DFT results

crystal  space group  theory  remark  volume [Å³ per atom]  experimental value
thallium(I) telluride  C2/c, no. 15  HSE06+D3  -  31  volume 32.68 Å³/atom (293 K, diffraction)
AuCu3-type YPd3  -  HSEsol  -  17  volume 16.83 Å³/atom (diffraction)
RbPSe6  Pca21  revPBE+D3  -  27  volume 28.92 Å³/atom (293 K, diffraction)
iron chromite  Fd-3m, no. 227  PBE+U  -  11  volume 10.50 Å³/atom (diffraction)
Sr2InNbO6  P21/c, no. 14  PBE0  -  13  volume 13.36 Å³/atom (diffraction)
antifluorite diberyllium boride  -  RPBE  -  8  volume 8.49 Å³/atom (diffraction)
K2Mn(SO4)2·2H2O  P-1, no. 2  r2SCAN meta-GGA  -  12  volume 11.94 Å³/atom (diffraction)
X2-Y2SiO5  C2/c  GGA-PBEsol  -  13  volume 13.83 Å³/atom (diffraction)
Ru2VGe  Fm-3m  r2SCANh  -  13  -
NaCl-type potassium iodide  -  BEEF-vdW  -  48  volume 43.78 Å³/atom (diffraction)
CsTmZnTe3  Cmcm  AM05  -  36  volume 34.86 Å³/atom (153 K, diffraction)
ferroelectric sodium nitrite  -  r2SCAN meta-GGA  -  13  volume 13.83 Å³/atom (diffraction)
L10 iron platinum  -  r2SCAN+rVV10  -  14  volume 13.70 Å³/atom (diffraction)
B2 HfCo  -  RPBE  -  16  volume 15.84 Å³/atom (diffraction)
CrB-type HfPt  -  revTPSS  -  18  HfPt (Pm-3m): volume 16.85 Å³/atom (diffraction)
thallium gallium telluride  I4/mcm, no. 140  r2SCANh  -  32  volume 30.48 Å³/atom (diffraction)
cubic uranium nitride  -  GGA-PBE  -  14  volume 14.62 Å³/atom (diffraction)
zinc-blende BeS  F-43m  revPBE  -  15  -
Ba3Ta2Se9  P21/c, no. 14  BLYP  it relaxed far from the starting structure  35  volume 28.37 Å³/atom (273 K, diffraction)
rhombohedral bismuth telluride  R-3m, no. 166  GGA-PBE  -  37  volume 33.95 Å³/atom (diffraction)
zircon-type yttrium arsenate  I41/amd, no. 141  GGA-PBE  -  13  volume 12.40 Å³/atom (diffraction)
cesium tin(IV) iodide  Fm-3m, no. 225  AM05  -  47  volume 43.67 Å³/atom (293 K, diffraction)
orthorhombic silver chromate  -  optB88-vdW  -  14  volume 13.99 Å³/atom (diffraction)
1T-chromium ditelluride  P-3m1, no. 164  vdW-DF-cx  -  25  -